{"formula": "Sr3SnTiO7", "sg": "I4mm, no. 107", "xc": "GGA-PBE", "calculated band gap [eV]": 1.83}
{"formula": "NbAsO5", "sg": "Cc", "xc": "r2SCANh", "calculated band gap [eV]": 3.20}
{"formula": "In2NBr", "sg": "R3m, no. 160", "case": "under 1 GPa", "xc": "GGA-PBE", "calculated band gap [eV]": 0.53}
{"formula": "Ta2VC3", "sg": "C2/m, no. 12", "case": "ordered Immm structure", "xc": "SCAN", "calculated band gap [eV]": 0.00}
{"formula": "BiTaSe4", "case": "2D sheet, uniaxial ΔL/L_0 = +0.5% along the in-plane direction orthogonal to a shortest lattice vector", "xc": "GGA-PBEsol", "calculated band gap [eV]": 0.00}
{"formula": "MgInAlO4", "sg": "Imma, no. 74", "case": "ε_[001] = -2%, uniaxial", "xc": "HSE06@PBE", "calculated band gap [eV]": 4.26}
{"formula": "Tl2CdSnTe4", "sg": "I-42m, no. 121", "case": "ε_[110] = +0.75%, uniaxial", "xc": "MS2", "calculated band gap [eV]": 0.61}
{"formula": "Cu2O", "sg": "Pn-3m", "case": "-3% uniaxial strain along [111]", "xc": "mBJ", "calculated band gap [eV]": 0.79, "experimental value": "unstrained Cu2O (Pn-3m): band gap 2.16 eV"}
{"formula": "InVO4", "sg": "Cmmm", "case": "on the lattice of GaVO4", "xc": "GGA-PBE", "calculated band gap [eV]": 0.76}
{"formula": "CsTlP2S6", "sg": "Imm2, no. 44", "case": "(100) in-plane biaxial strain of +1.2%", "xc": "PBE0@PBE", "calculated band gap [eV]": 3.54}
{"formula": "2H-SiGe", "xc": "rev-vdW-DF2", "calculated band gap [eV]": 0.43, "experimental value": "Si0.5Ge0.5 (alloy, amorphous): optical gap 1.43 eV (film, hydrogenated a-Si,Ge:H, about 50 at.% Ge, magnetron sputtered, Tauc plot)"}
{"formula": "W3MoS8", "sg": "Imm2", "case": "+1.6% biaxial strain in the (010) plane", "xc": "PBE+D3(BJ)", "calculated band gap [eV]": 0.76, "experimental value": "Mo0.25W0.75S2 (alloy, P63/mmc): band gap 2.27 eV (1 layer, 300 K, scanning tunnelling spectroscopy)"}
{"formula": "Sr3HfF10", "sg": "Pmmm, no. 47", "xc": "mBJ", "calculated band gap [eV]": 6.92}
{"formula": "PbSb2O6-type strontium metaantimonate", "case": "ε_[0001] = -3%, uniaxial", "xc": "HSE06@PBE", "calculated band gap [eV]": 4.61, "experimental value": "unstrained SrSb2O6 (P-31m): band gap 5.0 eV (powder, optical)"}
{"formula": "HfZrSi2O8", "sg": "Pmm2", "case": "at 7.5 GPa", "xc": "WC", "calculated band gap [eV]": 2.41}
{"formula": "WN", "sg": "P63mc", "case": "+2% uniaxial strain along [0001]", "xc": "r²SCAN", "calculated band gap [eV]": 0.00}